## AuO4S [I-4, #82]
MACE-MPA-0 (machine-learned potential) results
mean atomic volume: 14.8 Å^3/atom
expt.: AuO4S (Pbca): volume = 14.71 Å³/atom (diffraction)

## GeS5Sr4 [I4, #79], at 4 GPa
HSE12s results
wavenumber of the lowest-lying optical phonon at the Brillouin zone centre (negative if imaginary): 40.64 cm⁻¹

## AuBe2 [Fd-3m, #227]
PET-OMat-S (machine-learned potential) results
mean atomic volume: 11.1 Å^3/atom

## InVO4 [Cmcm]
SOGGA11-X results
theoretical direct gap Eg,dir: 7.027 eV